Calculated properties

Calculations on BaZn(SeO3)2 [R-3] with PBE yield a volume per atom of 15.7 Å³/atom. With r2SCAN, we obtain for Cs2Li3CrTe4 [P21/m] a ΔH_f of -1.01 eV per atom. With r²SCAN+rVV10, we obtain for TaSbI2F6 [P-1] (no spin) a density ρ of 4.86 g/cm3 and a cohesion energy of 4.41 eV per atom. With PBE0, we obtain for BeAl2O4 [P63mc] a volume per atom of 8.1 Å³/atom. Experimentally, BeAl2O4 (Pnma) has a volume of 8.14 Å³/atom (diffraction). With r2SCAN, we obtain for Mg2FeGa3S8 [Imm2] a largest local moment of 3.56 μB, a magnetization of 0.00 T and a FM stabilisation energy against the most favourable competing order of -100.5 meV per magnetic atom. Calculations on Tl2WO4 [C2/m] with PBE yield a density ρ of 7.15 g/cm3, a formation energy with respect to competing phases of -165 meV atom⁻¹ and a cohesion energy of 5.21 eV per atom. In experiments on Tl2WO4 (hexagonal), the density is 7.854 g/cm³. With HSE06, we obtain for HoErN2 [R-3m] (remark: 4f levels left out) a calculated smallest direct band-gap energy E_g,dir of 1.34 eV. Calculations on K2PdC2 [P-3m1] with r2SCAN yield a volume per atom of 23.8 Å³/atom. Calculations on C40 VSi2 with PBEsol yield a fully quasi-harmonic average linear thermal expansivity at room temperature using the PBEsol functional of 8.2 ppm/°C and a PBEsol percentage of the other modes' thermal expansion cancelled at room temperature by phonons that stiffen on expansion of 0.0 %. Measurements on VSi2 (P6422) find a linear thermal expansion coefficient of 11.2 10⁻⁶/K (298 K). With r2SCAN, we obtain for IrCu3H6 [R-3c] a volume per atom of 8.0 Å³/atom. With r2SCAN, we obtain for Eu2RhH5 [I4mm] a largest local moment of 6.74 μB, a magnetization of 1.57 T, a magnitude of the spin polarisation P at the Fermi energy of 97 % and a FM stabilisation energy against the most favourable competing order of 9 meV per magnetic atom. Calculations on SrBe3O4 [P-62c] with r²SCAN+rVV10 yield a ΔH_f of -3.03 eV per atom. With r²SCAN+U, we obtain for β-BaVSi2O7 a density ρ of 4.14 g/cm3. In experiments on BaVSi2O7 (suzukiite), the density is 4 g/cm³. Calculations on (HClO)(Cl2) [P21] with r²SCAN+D4 yield a density ρ of 1.80 g/cm3 and a formation energy with respect to competing phases of 119 meV atom⁻¹. Calculations on LiPdH3 [Pm-3m] with r2SCAN yield a H s partial density of states at the Fermi level of 0.048 per eV per atom of any kind. With r²SCAN+rVV10, we obtain for SnGeSeS [R3m] a density ρ of 5.24 g/cm3 and a cohesion energy of 3.63 eV per atom. With PBE, we obtain for VIr3 [P63/mmc] an elastic shear modulus of 201.5 GPa and a tensile modulus of 500 GPa. With r2SCAN, we obtain for KCaPdSb [Pnma] a volume per atom of 28.4 Å³/atom. With r2SCAN, we obtain for Hf8Fe4B [Fd-3m] a largest local moment of 2.42 μB, a magnetization of 0.00 T, a magnitude of the spin polarisation P at the Fermi energy of 0.0 % and a FM stabilisation energy against the most favourable competing order of -25 meV per magnetic atom. With r2SCAN, we obtain for K2Fe2GeAs4 [P42/mcm] a net magnetization of 0.00 Bohr magnetons per atom. With r2SCAN, we obtain for WO3 [Pnma] a volume per atom of 12.9 Å³/atom. In the lab, WO3 (P21/c) shows a volume of 13.24 Å³/atom (diffraction). Calculations on GdAlWO6 [P-31c] with HSE06 yield a ΔH_f of -2.87 eV per atom. Calculations on CaPb [P4/mmm] with r2SCAN yield a net magnetization of 0.00 Bohr magnetons per atom. Calculations on V2O5 [P4/nmm] with r2SCAN yield a volume per atom of 13.0 Å³/atom. Experiment gives V2O5 (Pmmn) a volume of 12.65 Å³/atom (diffraction). Calculations on MnFeAs [Pnma] with r2SCAN yield a largest local moment of 3.79 μB, a magnetization of 0.00 T, a magnitude of the spin polarisation P at the Fermi energy of 0.0 % and a FM stabilisation energy against the most favourable competing order of -19 meV per magnetic atom. Measurements on MnFeAs (Cu2Sb type, P4/nmm) find an ordered moment of 3.6 μB (for Mn, M(II) site, mainly Mn). With r²SCAN+rVV10, we obtain for La3U2Sb4 [P63/mcm] a calculated band-gap energy of 0.00 eV. With r²SCAN+rVV10, we obtain for GdO(OH) [P63mc] a net magnetization of 0.00 Bohr magnetons per atom. With HSE06, we obtain for Lu(SeO3)F [P21/m] a calculated smallest direct band-gap energy E_g,dir of 5.52 eV. With PBE, we obtain for Mn4W3O13 [P-43m] a volume per atom of 31.5 Å³/atom. Calculations on NaNiRuB2 [F222] with PBE yield a ΔH_f of -0.01 eV per atom. With r2SCAN, we obtain for CoBO3 [P21/c] a bulk modulus B_0 of 269 GPa. With a test of r²SCAN's magnetic order (no splitting calculated), we obtain for Fe2SiO4 [R3m] a HSE06 mean altermagnetic band splitting of 0.000 eV.